Al2Ga6NP7 [#6], +0.8% isotropic strain within the (100) plane by HSE06@PBE => computed VBM–CBM gap 1.45 eV
K2SeBr6 [#225], +0.5% isotropic strain within the (001) plane by PBE0@PBE => computed VBM–CBM gap 3.08 eV
SnGa4Se7 [Pc], +1% uniaxial strain along [001], other dimensions held by GGA-PBEsol => computed VBM–CBM gap 1.64 eV [lab value: unstrained SnGa4Se7 (monoclinic, Pc): band gap = 2.55 eV (single crystal)]
K3Sb [#194] by HSE06 hybrid DFT => computed VBM–CBM gap 0.99 eV [lab value: band gap = 1.1 eV (α)]
BiSbTe3 [#156], under uniaxial strain of +4.5% in the [11-20] direction, other dimensions fixed by r²SCAN+D3(BJ) => computed VBM–CBM gap 0.28 eV
TiSrO3 [#221], constrained to the SrHfO3 lattice by GW (G0W0 from PBE) => computed VBM–CBM gap 2.84 eV [lab value: unstrained TiSrO3 (Pm-3m): band gap = 3.2 eV (powder, photoelectrochemical photocurrent spectrum)]
high-temperature hexagonal CuCsCl3, at a pressure of 1 GPa by GGA-PBE => computed VBM–CBM gap 0.00 eV [lab value: CuCsCl3 (perovskite): optical gap = 2.2 eV (film, direct, UV-Vis Tauc plot)]
monoclinic Cu2GeS3 [#9] by DFT-LDA (remark: doubtful: the gap is so narrow that the bands may be crossed or inverted) => computed VBM–CBM gap 0.14 eV [lab value: band gap = 1.59 eV (exciton photoluminescence)]
cubic AlLaO3, under uniaxial strain of +1.5% in the [111] direction by GGA-PBEsol => computed VBM–CBM gap 3.38 eV [lab value: unstrained AlLaO3 (amorphous): band gap = 5.6 eV]
SnTiO4 [#30], under uniaxial strain of -2.4% in the [010] direction by GW (G0W0 from PBEsol) => computed VBM–CBM gap 4.18 eV
ZrSi5N8 [#6] by GGA-PBEsol => computed VBM–CBM gap 2.61 eV
4H-SiC [P63mc], +2% uniaxial strain along [11-20], other dimensions held by GFN1-xTB (tight binding) => computed VBM–CBM gap 2.36 eV [lab value: unstrained SiC (4H, P63mc): band gap = 3.26 eV (indirect)]